{"formula": "In5Te", "sg": "Cmmm", "xc": "DFT-r2SCAN", "smallest indium–indium separation d_min [angstrom]": 3.09, "distance between the nearest indium and tellurium atoms [angstrom]": 3.18}
{"formula": "YBi2O4At", "sg": "P4/mmm", "xc": "r2SCAN shifted to the HSE06 gap", "index of refraction at 589 nm for light polarized perpendicular to the c-axis": 2.91, "refractive index nc at 589 nm": 2.65}
{"formula": "Ra2H3Cl", "sg": "P-3m1", "xc": "r2SCAN + spin-orbit coupling", "spin splitting ΔEVB [meV]": 0.00, "α (VB spin splitting) [eV Å]": 0.00, "SOC-induced conduction-band spin splitting [meV]": 0.00, "k-linear conduction-band spin-splitting coefficient [eV Å]": 0.00}
{"formula": "La2AgZn4Si3", "sg": "P-4m2", "xc": "DFT-r2SCAN", "mean atoms-in-molecules (AIM) basin volume for La [Å3]": 22.1, "mean atoms-in-molecules (AIM) basin volume for Ag [Å3]": 20.4, "mean atoms-in-molecules (AIM) basin volume for Zn [Å3]": 15.3, "mean atoms-in-molecules (AIM) basin volume for Si [Å3]": 21.2}
{"formula": "CuIn2Te4", "sg": "C2/m", "xc": "r2SCAN+rVV10", "(ρλ)_max (worst transport axis) [×10⁻¹⁶ Ω m²]": 277}
{"formula": "Hf2Rh5AlB2", "sg": "P4/mbm", "xc": "DFT-r2SCAN", "distance between the nearest rhodium and boron atoms [angstrom]": 2.22, "distance between the nearest hafnium and boron atoms [angstrom]": 2.59, "distance between the nearest rhodium and aluminum atoms [angstrom]": 2.62}
{"formula": "Ba2BiNbO6", "sg": "R-3", "xc": "GW (G₀W₀@r2SCAN)", "calculated minimum direct band gap [eV]": 3.47, "Z factor at the valence band edge": 0.77, "Z_CBM": 0.79, "calculated energy gap including spin-orbit interaction [eV]": 3.08, "calculated direct gap Eg,dir with spin-orbit coupling included [eV]": 3.12, "experiment": "Ba2BiNbO6 (double perovskite, R-3): smallest direct gap 3.24 eV (film, UV-vis transmission and reflection), band gap 2.8 eV (film, 300 K, UV-vis-NIR absorption)"}
{"formula": "Ba3Pd3Sn2", "sg": "Pnma", "xc": "DFT-r2SCAN", "number of 5p electrons per tin atom in filled states": 3.4, "band center ε_5p − EF of occupied Sn states [eV]": -2.21}
{"formula": "Ni3Zn5", "sg": "Cmmm", "xc": "DFT-r2SCAN", "reflectance at 450 nm [%]": 44, "reflectance at 550 nm [%]": 43, "reflectance at 633 nm [%]": 55, "reflectance at 650 nm [%]": 57}
{"formula": "Au3In2Sb2", "sg": "C2/m", "xc": "DFT-r2SCAN", "mean atoms-in-molecules (AIM) basin volume for Au [Å3]": 24.7, "mean atoms-in-molecules (AIM) basin volume for In [Å3]": 21.1, "mean atoms-in-molecules (AIM) basin volume for Sb [Å3]": 26.1}
{"formula": "cubic Mg3N2", "xc": "DFT-r2SCAN", "rate of change of the band gap with pressure [meV/GPa]": 42.3, "calculated volumetric deformation potential of the energy gap [eV]": -5.04, "calculated derivative of the smallest direct gap with respect to ln V [eV]": -5.08, "bulk modulus B [GPa]": 119}
{"formula": "NdPdGe2", "sg": "Cmcm", "xc": "DFT-r2SCAN", "volume [Å³/atom]": 20.4}
{"formula": "SmH3", "sg": "P-3c1", "xc": "DFT-r2SCAN", "modulus of elasticity in shear [GPa]": 52.7, "modulus of elasticity in tension [GPa]": 129, "Poisson ratio": 0.22, "mass density [g/cm^3]": 6.08, "bulk modulus B [GPa]": 76.4, "elastic anisotropy (universal index)": 0.69, "experiment": "SmH3 (fcc metal sublattice, Fm-3m): bulk modulus 80 GPa (high-pressure phase, extrapolated to zero pressure, pressure derivative fixed at 4, equation of state fit); SmH3 (hexagonal, P-3c1): density 6.06 g/cm³"}
{"formula": "Sc2InGe2", "sg": "P4/mbm", "xc": "DFT-r2SCAN", "ΔHf [eV/atom]": -0.65}
{"formula": "CoMn(PO4)2", "sg": "P1", "xc": "DFT-HSE06", "magnitude of the largest Mn magnetic moment within atomic spheres [μB]": 3.29, "magnitude of the largest Co magnetic moment within atomic spheres [μB]": 3.12, "magnitude of the largest O magnetic moment within atomic spheres [μB]": 0.11}
{"formula": "BaCuIn2Ge", "sg": "I4mm", "xc": "DFT-r2SCAN", "mean atoms-in-molecules (AIM) basin volume for Ba [Å3]": 26.6, "mean atoms-in-molecules (AIM) basin volume for Cu [Å3]": 18.8, "mean atoms-in-molecules (AIM) basin volume for In [Å3]": 24.7, "mean atoms-in-molecules (AIM) basin volume for Ge [Å3]": 27.1}
{"formula": "La3NiPt", "sg": "C2/m", "xc": "DFT-r2SCAN", "magnetic moment [μB per atom]": 0.09}
{"formula": "Ba3Ag2Zn9", "sg": "Immm", "xc": "DFT-r2SCAN", "free-carrier plasma energy without interband screening [eV]": 3.78, "smallest eigenvalue of the unscreened plasma frequency tensor [eV]": 3.00, "lowest plasmon energy [eV]": 9.13, "−ε1/ε2 at 633 nm": 0.36, "opaque-surface solar absorptance α_sol [%]": 36, "visible light transmittance of a 10 nm film [%]": 30}
{"formula": "BaNiSb", "sg": "P2_13", "xc": "r2SCAN+rVV10", "imaginary dielectric function ε2 (interband only) at 3 eV": 5.6, "imaginary dielectric function ε2 (interband only) at 5 eV": 6.2}
{"formula": "Na5UTe5", "sg": "C2/m", "xc": "r2SCAN+rVV10 shifted to the HSE06 gap", "index of refraction at 19° to the b-axis for a wavelength of 589 nm": 2.25, "refractive index (589 nm, 51° from c)": 2.61, "refractive index at 589 nm in a direction 32° from the a axis": 2.67}
{"formula": "Pd2PtAg", "sg": "R3m", "xc": "DFT-r2SCAN", "magnetic moment [μB per atom]": 0.17}
{"formula": "V5CoRu6", "sg": "Cmmm", "xc": "DFT-r2SCAN", "magnetic moment on the cobalt atom [μB]": 2.12}
{"formula": "CaZrCo4P4", "sg": "P4/mmm", "xc": "DFT-r2SCAN", "modulus of elasticity in shear [GPa]": 102, "modulus of elasticity in tension [GPa]": 249, "Poisson ratio": 0.22, "mass density [g/cm^3]": 6.14, "bulk modulus B [GPa]": 148, "elastic anisotropy (universal index)": 0.20}
{"formula": "Ca3Si", "sg": "Pnma", "xc": "DFT-r2SCAN", "number of 3p electrons per silicon atom in filled states": 4.4, "band center ε_3p − EF of occupied Si states [eV]": -1.66}